* ordered Ge0.25Si0.75 (space group Pmn21, orthorhombic): PBEsol lattice constant a 3.882 Å, lattice constant b 7.759 Å, lattice constant c 5.483 Å, density 3.155 g/cm³, mean distance to the nearest neighbour 2.361 Å, shortest distance between two atoms other than H 2.350 Å
* HfTeS, sheet: r²SCAN lattice constant a 3.787 Å, mean distance to the nearest neighbour 2.654 Å, height between the outermost atoms 3.747 Å, mean distance from S to its 3 nearest neighbours 2.552 Å, mean distance from Te to its 3 nearest neighbours 2.880 Å
* Cs2AgInCl6 double perovskite (space group Fm-3m), Ga substituting for In, 1 in 4: PBEsol lattice constant a 10.33 Å, mean distance from the doped site to its 6 nearest neighbours 2.397 Å, change in volume per atom -1.490 %
* Ni3Al4 (space group C2/m): PBEsol lattice constant a 8.649 Å, lattice constant b 3.272 Å, lattice constant c 6.134 Å, density 5.454 g/cm³, mean distance to the nearest neighbour 2.442 Å, β of the conventional cell 95.05 °
* ordered Hf0.5Ti0.5O2 (space group I-4m2, tetragonal), Bi_Ti, site fraction 1/5: PBE lattice constant a 3.951 Å, lattice constant c 10.40 Å, mean distance from the doped site to its 6 nearest neighbours 2.215 Å, change in volume per atom 4.571 %
* 1T-Nb2CS2: PBE+D3(BJ) lattice constant a 3.245 Å, lattice constant c 8.443 Å, density 5.648 g/cm³, mean distance to the nearest neighbour 2.326 Å, mean spacing of the layers 8.443 Å; vs lab value: a = 3.269, c = 8.547 Å (diffraction)
* Y3Au3Sb4 (yttrium gold antimonide) (space group I-43d, cubic), Hg_Au, Hg doping level: 8.33%: r²SCAN lattice constant a 9.927 Å, mean distance from the doped site to its 8 nearest neighbours 2.991 Å, change in volume per atom 0.650 %
* ordered Sc0.5Al0.5N (space group P4/mmm, tetragonal): PBEsol lattice constant a 3.035 Å, lattice constant c 4.311 Å, density 4.179 g/cm³, mean distance to the nearest neighbour 2.146 Å, shortest distance between two atoms 2.146 Å
* cubic Laves phase Mg2La, Cd_Mg, site fraction 1/16: r²SCAN lattice constant a 8.754 Å, mean distance from the doped site to its 6 nearest neighbours 3.070 Å, change in volume per atom -0.988 %
* MgZn3Te4 (space group P-43m), Ga substituting for Zn, 8.33% Ga: PBE lattice constant a 6.294 Å, mean distance from the doped site to its 4 nearest neighbours 2.812 Å, change in volume per atom 1.399 %
* potassium hexachloropalladate(IV) (space group Fm-3m, cubic), S_Cl, S doping level: 4.17%: PBE lattice constant a 9.948 Å, mean distance from the doped site to its nearest neighbour 2.294 Å, change in volume per atom -0.218 %
* BaTiSe2H2 (space group Pmm2, orthorhombic), Cl_Se (6-fold site), site fraction 1/8: PBE lattice constant a 3.711 Å, lattice constant b 3.918 Å, lattice constant c 7.162 Å, mean distance from the doped site to its 6 nearest neighbours 2.946 Å, change in volume per atom 0.446 %
* Mg3In2SiO8 (space group P1, triclinic): r²SCAN lattice constant a 3.277 Å, lattice constant b 5.799 Å, lattice constant c 8.551 Å
* HfGeTi2O8 (space group P3), N substituting for O (next to 1 Hf and 1 Ti), 12.5% N: r²SCAN lattice constant a 5.974 Å, lattice constant c 9.797 Å, mean distance from the doped site to its 2 nearest neighbours 1.958 Å, change in volume per atom 2.871 %
* half-Heusler titanium nickel tin: PBEsol lattice constant a 5.869 Å, density 7.403 g/cm³, mean distance to the nearest neighbour 2.541 Å, shortest distance between two atoms 2.541 Å; vs lab value: a = 5.93 Å (half-Heusler, MgAgAs type), density = 7.14 g/cm³ (AgAsMg type, powder, X-ray density)
* Ir2SbAsS2 (space group P21), Te substituting for Sb, 1 in 4: PBEsol lattice constant a 5.916 Å, lattice constant b 5.916 Å, lattice constant c 5.922 Å, change in volume per atom 0.410 %
* CoPt intermetallic, film, in (110) orientation,, approximately 11 Å thick: PBEsol lattice constant a 3.664 Å, lattice constant b 3.756 Å, mean distance to the nearest neighbour 2.561 Å, height between the outermost atoms 9.365 Å
* ordered GeSe0.75Te0.25, Al_Ge (next to 2 Se and 1 Te) in a sheet, site fraction 1/16: PBEsol (remark: doubtful: the k-mesh, or the interpolation on it, may be too coarse) lattice constant a 7.992 Å, lattice constant b 8.169 Å, height between the outermost atoms 3.089 Å
* Hf2ZrS5Se (space group P3m1), I substituting for Se, 1 in 4: r²SCAN+D3(BJ) lattice constant a 3.657 Å, lattice constant c 17.91 Å, mean distance from the doped site to its 3 nearest neighbours 2.926 Å, change in volume per atom 0.893 %
* In3P2As (space group P3m1, trigonal): LDA lattice constant a 4.172 Å, lattice constant c 10.22 Å, density 5.189 g/cm³, mean distance to the nearest neighbour 2.539 Å, shortest distance between two atoms 2.525 Å
* Hf4CNS2 (space group P-3m1): PBE lattice constant a 3.365 Å, lattice constant c 11.96 Å
* silicon (space group C2/m, monoclinic): r²SCAN lattice constant a 13.83 Å, lattice constant b 3.846 Å, lattice constant c 6.332 Å, density 2.231 g/cm³, mean distance to the nearest neighbour 2.338 Å, β of the conventional cell 96.79 °; vs lab value: Si (cubic, Fd-3m): density = 2.33 g/cm³ (298 K)
* ordered Cd0.25Zn0.75S (space group P-43m, cubic), Hg_Zn, site fraction 1/12: PBE lattice constant a 5.591 Å, mean distance from the doped site to its 4 nearest neighbours 2.569 Å, change in volume per atom 1.806 %
* tungsten digermanide (space group I4/mmm, tetragonal): r²SCAN lattice constant a 3.323 Å, lattice constant c 8.186 Å; vs lab value: a = 3.337, c = 8.276 Å (MoSi2 type, W-rich limit of homogeneity range, quenched from 77 kbar synthesis, X-ray powder diffraction)
* PdGa5 intermetallic (space group I4/mcm, tetragonal), Cu_Pd, site fraction 1/4: PBEsol lattice constant a 6.383 Å, lattice constant c 9.953 Å, mean distance from the doped site to its 10 nearest neighbours 2.622 Å, change in volume per atom -0.388 %
* ordered Ga0.6Al0.4As0.2Sb0.8 (space group Cm, monoclinic): PBEsol lattice constant a 7.415 Å, lattice constant b 4.281 Å, lattice constant c 17.62 Å
* Ru2B3 (space group P63/mmc): PBE lattice constant a 2.918 Å, lattice constant c 12.82 Å; vs lab value: a = 2.904, c = 12.812 Å (W2B5 type, arc-melted, X-ray powder diffraction)
* Mn4Cu intermetallic (space group R-3m, rhombohedral): PBEsol lattice constant a 2.450 Å, lattice constant c 30.50 Å, density 8.905 g/cm³, mean distance to the nearest neighbour 2.384 Å, shortest distance between two atoms 2.367 Å
* GaAl3As3Bi (space group R3m), Sn substituting for Ga, 1 in 4: r²SCAN lattice constant a 4.168 Å, lattice constant c 40.64 Å, mean distance from the doped site to its 4 nearest neighbours 2.671 Å, change in volume per atom 2.043 %
* WSnS4 (tungsten tin sulfide) (space group Pmma, orthorhombic): PBE+D3(BJ) lattice constant a 11.15 Å, lattice constant b 3.347 Å, lattice constant c 6.408 Å, density 5.981 g/cm³, mean distance to the nearest neighbour 2.442 Å, mean distance from Sn to its 6 nearest neighbours 2.700 Å
* beta-silicon nitride, Ga_Si, site fraction 1/12: PBEsol lattice constant a 7.681 Å, lattice constant c 2.930 Å, mean distance from the doped site to its 4 nearest neighbours 1.871 Å, change in volume per atom 2.193 %
* ordered WS1.75Se0.25 (space group P3m1, trigonal): PBE+D3(BJ) lattice constant a 3.169 Å, lattice constant c 24.42 Å